Compound, Symmetry, Method, Remark, Result, measured
Cs2Si2Te2Se3, #198, r²SCAN+rVV10, -, shear modulus μ 4 GPa; Young modulus 12 GPa, -
layered perovskite strontium pyroniobate, #36, DFT (r2SCAN), without LO-TO splitting, highest optical phonon frequency at Γ 859 cm-1, "highest zone-centre phonon = 864.9 cm⁻¹ (300 K, Raman scattering)"